Computed values

At the HSE06@PBE level, Ga2In2SSe3 [P3m1, No. 156] (+1.5% [1-100] uniaxial strain) shows a calculated bandgap energy of 0.89 eV.

At the hybrid DFT (HSE06) level, GaBAsSb [R3m, No. 160] shows a calculated bandgap energy of 1.31 eV.

According to DFT (PBE), ZrTaCN [P3m1, No. 156] has a calculated bandgap energy of 0.00 eV.

At the DFT (PBEsol) level, SrSn2Si2 [P-3m1] (+0.75% uniaxial strain along [0001]) shows a calculated bandgap energy of 0.00 eV.

At the DFT (PBEsol) level, PbIr [P6/mmm, No. 191] shows a calculated bandgap energy of 0.00 eV.

According to HSE06@PBE, Sn3Ge3N8 [Pm, No. 6] ((001) in-plane biaxial strain of +3%) has a calculated bandgap energy of 1.93 eV.

At the LAK level, Sn3Pb4S5Se2 [R3m, No. 160] ((0001) in-plane biaxial strain of -3%) shows a calculated bandgap energy of 0.00 eV.

At the DFT (PBEsol) level, AgPdRb2F6 [I4/mmm, No. 139] (-3% axial strain along [001] at fixed cross-section) shows a calculated bandgap energy of 0.00 eV.

At the HSE06@PBE level, GeSiO4 [P21, No. 4] ((001) in-plane biaxial strain of +3%) shows a calculated bandgap energy of 6.22 eV.

According to DFT (PBEsol), AlB3P4 [P-43m, No. 215] has a calculated bandgap energy of 0.81 eV.

According to LAK, GeTiO4 [Cmmm, No. 65] has a calculated bandgap energy of 1.80 eV.

At the PBE+D3(BJ) level, GaIn3As4 [Pmmm, No. 47] (under 3 GPa) shows a calculated bandgap energy of 0.00 eV. Experimentally, In0.75Ga0.25As (alloy, F-43m) at ambient pressure has a band gap of 0.57 eV (12 K, band-to-band photoluminescence peak).

According to GW (G0W0@PBE), RbCaCl3 [Pm-3m] has a calculated bandgap energy of 7.62 eV.

At the hybrid DFT (HSE06) level, PbTiBa2O6 [Fm-3m, No. 225] shows a calculated bandgap energy of 2.52 eV.

At the DFT (PBEsol) level, SnTiSr2O6 [I4/m, No. 87] ((001) in-plane biaxial strain of +1%) shows a calculated bandgap energy of 2.97 eV.

At the DFT (PBEsol) level, Li2TaNbO6 [R3] (+1.5% shear strain between [11-20] and [0001]) shows a calculated bandgap energy of 3.38 eV.

According to DFT (PBEsol), Ni3Pt [P2/m, No. 10] (under 8 GPa) has a calculated bandgap energy of 0.00 eV.

According to WC, HfSiO4 [R-3m] has a calculated bandgap energy of 1.64 eV. In the lab, HfSiO4 (amorphous) shows a band gap of 6.0 eV.

At the AM05 level, Sn2PdAu [P-3m1, No. 164] (at the lattice parameters of AuCuSn2) shows a calculated bandgap energy of 0.00 eV.

According to HSE06@PBE, Al2LuYO6 [P-3m1, No. 164] (+2.4% [0001] uniaxial strain) has a calculated bandgap energy of 5.41 eV.

According to DFT (PBEsol), an isolated sheet of Ge2MoCrTe6 (under an in-plane biaxial strain of +1%) has a calculated bandgap energy of 0.25 eV.

At the PBE0@PBE level, Zr2Br5Cl3 [P1] (+2.4% biaxial strain in the (010) plane, other dimensions held) shows a calculated bandgap energy of 5.10 eV.

At the TASK level, Ga4P3F3 [C2, No. 5] shows a calculated bandgap energy of 1.87 eV.

At the DFT (PBE) level, TaPb2ScO6 [Amm2, No. 38] shows a calculated bandgap energy of 2.86 eV.

According to DFT (LDA), zinc blende SiGe [F-43m, No. 216] has a calculated bandgap energy of 0.49 eV. In the lab, Si0.5Ge0.5 (alloy, amorphous) shows an optical gap of 1.45 eV (film, hydrogenated a-Si,Ge:H, about 50 at.% Ge, glow discharge, Tauc plot).

According to SCAN, GaScN2 [P3m1, No. 156] has a calculated bandgap energy of 2.49 eV.

At the DFT (PBE) level, CoIr2Ru3 [P-3m1, No. 164] (-1.5% [0001] uniaxial strain) shows a calculated bandgap energy of 0.00 eV.

According to RPBE, In3AuP4 [Pmmm] has a calculated bandgap energy of 0.00 eV.

At the hybrid DFT (HSE06) level, MgTaNbO6 [P-421m] shows a calculated bandgap energy of 3.87 eV.

According to PBE+D4, AlGa2As3 [Imm2, No. 44] (+1% [010] uniaxial strain) has a calculated bandgap energy of 0.90 eV.

According to SCAN, cubic CuRbF3 has a calculated bandgap energy of 0.00 eV.

According to DFT (PBEsol), BaTe3 [P-421m, No. 113] (-1.2% [100] uniaxial strain) has a calculated bandgap energy of 0.67 eV.